| formula | symmetry | system | measured | theory | remark | result |
|---|---|---|---|---|---|---|
| karrooite (MgTi<sub>2</sub>O<sub>5</sub>) | - | - | Young's modulus 241 GPa (polycrystal) | r2SCAN+U | - | modulus of rigidity (G) 80 GPa; E-modulus 208 GPa |
| Ho3VO6 | R-3 | - | - | DFT (r2SCAN) | - | crystallographic density D<sub>x</sub> 8.00 g/cm^3; energy above the convex hull of competing phases 24 meV atom⁻¹ |
| Er<sub>5</sub>HgTl<sub>3</sub>(30-34) surface | P6<sub>3</sub>/mcm, #193 | - | - | DFT (r2SCAN) | - | surface energy γ 1.1 J/m2 |
| Ca<sub>2</sub>Au<sub>6</sub>Si(211) surface | Fm-3m, #225 | - | - | DFT (r2SCAN) | - | electron work function 3.9 eV |
| TlLaS<sub>2</sub> | R-3m, #166 | - | - | r2SCAN+rVV10 | - | modulus of rigidity (G) 23 GPa; E-modulus 60 GPa |
| Li<sub>4</sub>Ca<sub>3</sub>Si<sub>2</sub>N<sub>6</sub> | C2/m, #12 | - | - | hybrid DFT (HSE06) | - | a-axis lattice thermal conductivity at room temperature (BTE, HSE06) 4.56 W/m·K; HSE06 phonon thermal conductivity in the b direction at room temperature from Boltzmann transport theory 3.82 W/m·K; HSE06 lattice thermal conductivity κ<sub>lat</sub> in the c direction at room temperature from the phonon Boltzmann equation 4.57 W/m·K; thermal-conductivity-weighted median phonon mean free path at room temperature from HSE06 BTE calculations 12.1 nm; HSE06-BTE average κ<sub>lat</sub> at room temperature with no isotope scattering 4.39 W/m·K; Γ<sub>4ph</sub>/Γ<sub>total</sub> of heat-carrying modes (300 K, BTE, HSE06) 9.9 % |
| Aurivillius-phase SrBi2Ta2O9 | Cmc21 | (111) surface | - | DFT (r2SCAN) | - | surface energy γ 1.0 J/m2 |
| AgPtPS2 | P21/c | - | - | HSE06+D3 | - | magnetization M 0.0 μB/atom |
| HgInPSe | R3m, #160 | - | - | hybrid DFT (HSE06) | - | calculated smallest direct gap 0.60 eV |
| TbGa<sub>3</sub>(BO<sub>3</sub>)<sub>4</sub> | R32, #155 | - | - | DFT (r2SCAN) | - | modulus of rigidity (G) 69 GPa; E-modulus 185 GPa |
| chalcopyrite ZnSiP<sub>2</sub>(102) surface | I-42d, #122 | - | - | DFT (r2SCAN) | - | surface energy γ 1.0 J/m2 |
| Nd<sub>5</sub>Bi<sub>4</sub>Te | I4/m, #87 | - | - | r2SCAN+rVV10 | - | volume per atom 34 Å³/atom |
| orthorhombic MgGeN<sub>2</sub> | Pna2<sub>1</sub>, #33 | - | - | r2SCAN+rVV10 | - | volume per atom 12 Å³/atom |
| Cu2HgSe2SnTe2 | C2 | - | - | r2SCAN+rVV10 | - | magnetization M 0.0 μB/atom |
| stannite Cu<sub>2</sub>CoSnS<sub>4</sub> | - | - | - | DFT (r2SCAN) | - | κ-weighted median phonon MFP (r2SCAN, BTE, 300 K) 159.3 nm; four-phonon contribution to the total scattering rate of heat-carrying phonons at room temperature (BTE, r2SCAN) 15.0 % |
| Sr<sub>3</sub>Al<sub>2</sub>O<sub>6</sub> | I4/mmm, #139 | - | Sr3Al2O6 (Pa-3): refractive index 1.728 (powder, at 589 nm, grain immersion) | PBE0, of the electrons alone, at long wavelengths | - | n<sub>max</sub> − n<sub>min</sub> 0.009; optical refractive index 1.810 |
| La<sub>4</sub>Bi<sub>3</sub>Te | I4/mmm, #139 | - | - | DFT (r2SCAN) | - | crystallographic density D<sub>x</sub> 7.50 g/cm^3; energy above the convex hull of competing phases -1 meV atom⁻¹; cohesive energy E<sub>c</sub> 4.57 eV/atom; N(E<sub>F</sub>) 0.31 per eV per atom |
| CuAlTe2 | I-42d | - | - | DFT (r2SCAN) | - | magnetization M 0.0 μB/atom |
| Sc<sub>2</sub>HfN<sub>3</sub> | P-3m1, #164 | - | - | the Boltzmann equation for a metal (on r2SCAN's electron-phonon coupling, with PBEsol's spin-orbit correction) | - | electronic mean free path ℓ at room temperature from r²SCAN, with any spin–orbit coupling correction included 11.7 nm; resistivity due to phonon scattering at room temperature, calculated with the r2SCAN functional and any correction for spin-orbit interaction 13.26 μΩ cm; line resistivity at 8 nm linewidth and 300 K (square cross-section, r2SCAN with any spin-orbit coupling correction) 28.8 μΩ cm; electron transport relaxation time τ<sub>tr</sub> at room temperature (Drude model, r2SCAN, incl. any SOC correction) 12.9 fs; ρ<sub>max</sub>/ρ<sub>min</sub> over directions (r2SCAN, SOC-corrected where applicable) 1.38; ρ<sub>ph</sub>(300 K) along the best-conducting direction (r2SCAN, SOC-corrected where applicable) 12.04 μΩ cm |
| L12 Pt3Sn | Pm-3m | - | - | r2SCAN+rVV10 | - | calculated band gap 0.0 eV |
| HoPO4 | I41/amd | - | - | hybrid DFT (HSE06) | 4f levels left out | calculated band gap 8.1 eV |
| Lu2Mn2O7 | Fd-3m | - | - | r2SCAN+U | - | modulus of rigidity (G) 126 GPa; E-modulus 317 GPa |
| BiSb2Se3 | P-3m1 | - | - | r2SCAN+rVV10 | - | volume per atom 29 Å³/atom |
| hexagonal Li2O2 | P63/mmc | - | - | DFT (r2SCAN) | - | electronic part of the relative permittivity at the r²SCAN level 2.88 |
| LiInSnO4 | Imma | - | - | DFT (r2SCAN) | - | κ<sub>ph</sub>,a (300 K, r2SCAN BTE) 10.83 W/m·K; κ<sub>lat</sub>,b (300 K, BTE, r2SCAN) 7.67 W/m·K; r2SCAN BTE lattice thermal conductivity along c at room temperature 8.80 W/m·K; κ-weighted median phonon MFP (r2SCAN, BTE, 300 K) 35.8 nm; average LTC at room temperature excluding isotope scattering, from r2SCAN Boltzmann transport calculations 9.23 W/m·K; four-phonon contribution to the total scattering rate of heat-carrying phonons at room temperature (BTE, r2SCAN) 6.3 % |
| Ta<sub>4</sub>FeGa(310) surface | P4/mcc, #124 | - | - | DFT (r2SCAN) | - | surface energy γ 2.8 J/m2 |
| Tl<sub>2</sub>SnP<sub>2</sub>S<sub>6</sub> | P-3m1, #164 | - | - | r2SCAN+rVV10 | - | magnetization M 0.0 μB/atom |
| spinel Mn<sub>2</sub>TiO<sub>4</sub> | Fd-3m, #227 | - | density 4.49 g/cm³ (β, cubic spinel, X-ray density) | r2SCAN+U | - | crystallographic density D<sub>x</sub> 4.53 g/cm^3; energy above the convex hull of competing phases 26 meV atom⁻¹ |
| Ta3GaC | Pm-3m | - | - | DFT (r2SCAN) | - | crystallographic density D<sub>x</sub> 13.40 g/cm^3; energy above the convex hull of competing phases 485 meV atom⁻¹; cohesive energy E<sub>c</sub> 6.94 eV/atom; N(E<sub>F</sub>) 0.97 per eV per atom |
| Ca<sub>3</sub>Ga<sub>4</sub>O<sub>9</sub> | Cmm2, #35 | - | - | hybrid DFT (HSE06) | - | calculated band gap 4.4 eV |
| Ni<sub>2</sub>InNbO<sub>6</sub> | R3, #146 | - | - | r2SCAN+U | - | modulus of rigidity (G) 73 GPa; E-modulus 194 GPa |
| TiP-type HfP(20-21) surface | - | - | - | DFT (r2SCAN) | - | surface energy γ 1.6 J/m2 |